Calculated properties

Measurements on undoped AgSe2NbO7 (Cmcm) find a band gap of 3.12 eV (powder, 295 K, diffuse reflectance). According to SOGGA, a bismuth-on-selenium substitution (Bi_Se) in AgSe₂NbO₇ (space group Cmcm, No. 63) (substituted fraction x = 1/8) has a calculated widest gap near the Fermi level of 1.429 eV and a calculated gap between filled and empty levels of 0.214 eV.
According to r2SCAN0, MnCaF₅ (space group C2/c, No. 15) (remark: not the ground state; doubtful) has a calculated widest gap near the Fermi level of 4.281 eV.
According to HSE06, RbCl₂ (space group I4/mmm, No. 139) has a calculated widest gap near the Fermi level of 3.531 eV and a calculated gap between filled and empty levels of 3.531 eV.
According to PBEsol, Cd2Zn4S3Se3 (space group P3m1) has a calculated widest gap near the Fermi level of 0.649 eV and a calculated gap between filled and empty levels of 0.649 eV.
According to LAK, ordered AlP₀.₂Sb₀.₈ (space group Imm2, No. 44) has a calculated widest gap near the Fermi level of 1.289 eV and a calculated gap between filled and empty levels of 1.289 eV.
At the PBE0 level, CuCeCsS₃ (space group Cmcm, No. 63) (remark: doubtful: the k-points may have missed a band edge, or a crossing of bands) shows a calculated widest gap near the Fermi level of 2.761 eV and a calculated gap between filled and empty levels of 2.761 eV.
At the HSE06 level, a neutral As vacancy (site 5 of 5) in Ga4Al3P2As5 (space group Cm) (42-atom cell) shows a calculated widest gap near the Fermi level of 0.835 eV, a calculated gap between filled and empty levels of 0.589 eV, a net spin moment of the cell of 1 μB and a largest spin moment on one atom of 0.180 μB.
At the DSH level, ZnMg₅O₆ (space group P4/mmm, No. 123) shows a calculated widest gap near the Fermi level of 6.745 eV and a calculated gap between filled and empty levels of 6.745 eV.